Crystal	Space group	experiment	Functional	Result
Cs2AgScF6	#225	-	DFT-PBEsol	density 4.989 g/cm³; mean distance to the nearest neighbour 2.291 Å; lattice constant a 8.918 Å; mean distance from the Sc site to its 6 nearest neighbours 2.022 Å
FeNiB2	#26	-	DFT-PBEsol	density 7.363 g/cm³; mean distance to the nearest neighbour 1.950 Å
BAlP2	#156	-	DFT-PBE	density 2.568 g/cm³; mean distance to the nearest neighbour 2.093 Å; lattice constant a 3.519 Å; lattice constant c 6.015 Å; mean distance from the B site to its 4 nearest neighbours 2.090 Å
BaZnAsF	#129	a = 4.238, c = 9.528 Å (tetragonal ZrCuSiAs-type, 300 K, powder XRD)	DFT-r2SCAN	density 5.753 g/cm³; mean distance to the nearest neighbour 2.607 Å; lattice constant a 4.232 Å; lattice constant c 9.559 Å; mean distance from the Zn site to its 8 nearest neighbours 2.788 Å
AgNiAsCl	R3m	-	DFT-PBEsol	density 6.633 g/cm³; mean distance to the nearest neighbour 2.391 Å; lattice constant a 3.264 Å; lattice constant c 22.55 Å; mean distance from the As site to its 4 nearest neighbours 2.344 Å
Hf3Ti2CrN6	#6	-	DFT-PBEsol	density 10.37 g/cm³; mean distance to the nearest neighbour 2.119 Å; lattice constant a 5.352 Å; lattice constant b 3.084 Å; lattice constant c 7.445 Å; β of the conventional cell 90.07 °
Ga2Se2Te	#160	-	rev-vdW-DF2	density 5.944 g/cm³; mean distance to the nearest neighbour 2.644 Å; lattice constant a 3.783 Å; lattice constant c 28.73 Å; mean distance from the Ga site to its 6 nearest neighbours 2.710 Å
TaW3CN3	#156	-	DFT-PBEsol	density 15.81 g/cm³; mean distance to the nearest neighbour 2.182 Å; lattice constant a 2.891 Å; lattice constant c 11.41 Å; mean distance from the Ta site to its 6 nearest neighbours 2.240 Å
Pt3Al4	C2/m	-	DFT-PBEsol	density 9.660 g/cm³; mean distance to the nearest neighbour 2.470 Å; lattice constant a 11.30 Å; lattice constant b 3.958 Å; lattice constant c 5.641 Å; β of the conventional cell 109.1 °
CuAu-ordered InGaP2	-	-	DFT-PBEsol	density 4.521 g/cm³; mean distance to the nearest neighbour 2.417 Å; lattice constant a 3.989 Å; lattice constant c 5.690 Å; mean distance from the P site to its 4 nearest neighbours 2.452 Å
niobium pentoxide	#139	Nb2O5 (phase not stated): density = 4.6 g/cm³ (given as specific gravity)	DFT-PBEsol	density 3.367 g/cm³; mean distance to the nearest neighbour 1.904 Å; lattice constant a 5.225 Å; mean distance from the Nb site to its 5 nearest neighbours 1.911 Å
SnZn4S5	#160	-	DFT-PBE	density 4.181 g/cm³; mean distance to the nearest neighbour 2.400 Å; lattice constant a 3.878 Å; lattice constant c 49.46 Å; mean distance from the Sn site to its 4 nearest neighbours 2.843 Å
manganese disulfide	#227	MnS2 (Pa-3): density = 3.46 g/cm³	DFT-PBEsol	density 3.880 g/cm³; mean distance to the nearest neighbour 2.301 Å; lattice constant a 9.342 Å; shortest distance from Mn to another atom 2.301 Å
Pb2TiMoO6	#123	-	DFT-PBEsol	density 8.848 g/cm³; mean distance to the nearest neighbour 2.113 Å; lattice constant a 3.925 Å; lattice constant c 7.971 Å; mean distance from the Pb site to its 12 nearest neighbours 2.791 Å
ZrSi2O6	#5	-	DFT-PBEsol	density 2.861 g/cm³; mean distance to the nearest neighbour 1.662 Å; lattice constant a 9.922 Å; lattice constant b 4.904 Å; lattice constant c 5.811 Å; β of the conventional cell 92.26 °
HfZrS4	#115	-	DFT-PBE	density 5.339 g/cm³; mean distance to the nearest neighbour 2.541 Å; lattice constant a 4.395 Å; lattice constant c 6.408 Å; mean distance from the S site to its 2 nearest neighbours 2.541 Å